Computed values

Hf2WTiSi4 (Pmm2) was studied in r2SCAN, where its theoretical density equals 8.920 g cm⁻³, its mean distance to the closest neighbouring atom equals 2.646 Å, its lattice parameter a equals 3.129 Å, its cell parameter along the b axis equals 8.204 Å, its unit-cell edge length c equals 5.083 Å and its average distance from the Hf site to its 12 nearest neighbors equals 2.898 Å.
WNb2TiN4 (Pmm2) was studied in r2SCAN, where its theoretical density equals 9.654 g cm⁻³, its mean distance to the closest neighbouring atom equals 2.159 Å, its lattice parameter a equals 2.919 Å, its cell parameter along the b axis equals 5.515 Å, its unit-cell edge length c equals 5.060 Å and its average distance from the W site to its 6 nearest neighbors equals 2.146 Å.
MoMnS4 (P2/m) was studied in r2SCAN+rVV10, where its theoretical density equals 4.053 g cm⁻³, its mean distance to the closest neighbouring atom equals 2.376 Å, its average distance d_avg from Mn to the 6 nearest atoms equals 2.364 Å and its average distance d_avg from Mo to the 6 nearest atoms equals 2.427 Å.
SnPbTeSe (P2_1/m) was studied in r2SCAN, where its theoretical density equals 7.145 g cm⁻³, its mean distance to the closest neighbouring atom equals 3.057 Å, its lattice parameter a equals 7.676 Å, its cell parameter along the b axis equals 4.439 Å, its unit-cell edge length c equals 7.705 Å and its cell angle beta (conventional cell) equals 109.5 deg.
Within r2SCAN, NiRuSr (Imma) is found to have a theoretical density of 7.641 g cm⁻³, a mean distance to the closest neighbouring atom of 2.727 Å, a lattice parameter a of 4.958 Å, a cell parameter along the b axis of 5.492 Å, a unit-cell edge length c of 7.897 Å and an average distance from the Ru site to its 6 nearest neighbors of 2.630 Å.
Within r2SCAN, TlMnTi2 (P4/mmm) is found to have a theoretical density of 9.012 g cm⁻³, a mean distance to the closest neighbouring atom of 2.682 Å and an average distance d_avg from Tl to the 12 nearest atoms of 3.036 Å.
LaMgGe2 (P4/mmm) was studied in r2SCAN, where its theoretical density equals 5.577 g cm⁻³, its mean distance to the closest neighbouring atom equals 3.142 Å, its lattice parameter a equals 4.682 Å, its unit-cell edge length c equals 4.190 Å and its average distance from the Ge site to its 12 nearest neighbors equals 3.198 Å.
In3As2N (I-4m2) was studied in PBEsol, where its theoretical density equals 6.045 g cm⁻³, its mean distance to the closest neighbouring atom equals 2.430 Å, its lattice parameter a equals 4.061 Å, its unit-cell edge length c equals 16.93 Å and its average distance from the N site to its 4 nearest neighbors equals 2.274 Å.
Within HSE06, BaCa3SbTe2Cl (Immm) is found to have a theoretical density of 4.010 g cm⁻³, a mean distance to the closest neighbouring atom of 3.125 Å, a lattice parameter a of 6.304 Å, a cell parameter along the b axis of 6.598 Å, a unit-cell edge length c of 13.34 Å and an average distance d_avg from Ba to the 6 nearest atoms of 3.308 Å.
ilmenite-type MnZnO3 was studied in r2SCAN, where its theoretical density equals 5.751 g cm⁻³, its mean distance to the closest neighbouring atom equals 1.907 Å, its lattice parameter a equals 4.948 Å, its unit-cell edge length c equals 13.76 Å and its average distance from the Zn site to its 6 nearest neighbors equals 2.122 Å. As measured, MnZnO3 (R-3) has a = 4.965, c = 13.785 Å (powder neutron diffraction).
Within r2SCAN, AlZnCuTi (Pmmm) is found to have a theoretical density of 5.945 g cm⁻³, a mean distance to the closest neighbouring atom of 2.705 Å, a lattice parameter a of 3.776 Å, a cell parameter along the b axis of 3.875 Å, a unit-cell edge length c of 3.890 Å and an average distance from the Cu site to its 12 nearest neighbors of 2.720 Å.
Within HSE06, ordered Ga0.5Al0.5N (R3m) is found to have a theoretical density of 4.756 g cm⁻³, a mean distance to the closest neighbouring atom of 1.906 Å, a lattice parameter a of 3.134 Å, a unit-cell edge length c of 30.71 Å and an average distance from the N site to its 4 nearest neighbors of 1.919 Å.
Within r2SCAN, RhAl (P4/mmm) is found to have a theoretical density of 8.170 g cm⁻³, a mean distance to the closest neighbouring atom of 2.579 Å, a lattice parameter a of 2.977 Å, a unit-cell edge length c of 2.980 Å and an average distance from the Rh site to its 12 nearest neighbors of 2.711 Å. Experiment gives RhAl (Pm-3m) a density of 8.1 g/cm³ (X-ray).
ZrNiSi2 (P4/nmm) was studied in r2SCAN, where its theoretical density equals 5.632 g cm⁻³, its mean distance to the closest neighbouring atom equals 2.488 Å, its lattice parameter a equals 3.680 Å, its unit-cell edge length c equals 8.974 Å and its average distance from the Zr site to its 12 nearest neighbors equals 2.864 Å.
Within r2SCAN+D3(BJ), Cu2TeI6 (R-3) is found to have a theoretical density of 5.318 g cm⁻³, a mean distance to the closest neighbouring atom of 2.556 Å, a lattice parameter a of 7.280 Å, a unit-cell edge length c of 20.74 Å and a nearest-neighbor distance averaged over I atoms of 2.502 Å.
Ca2Al3Ge (P-6m2) was studied in r2SCAN, where its theoretical density equals 2.675 g cm⁻³, its mean distance to the closest neighbouring atom equals 2.767 Å, its lattice parameter a equals 4.316 Å, its unit-cell edge length c equals 8.996 Å and its average distance from the Ca site to its 12 nearest neighbors equals 3.357 Å.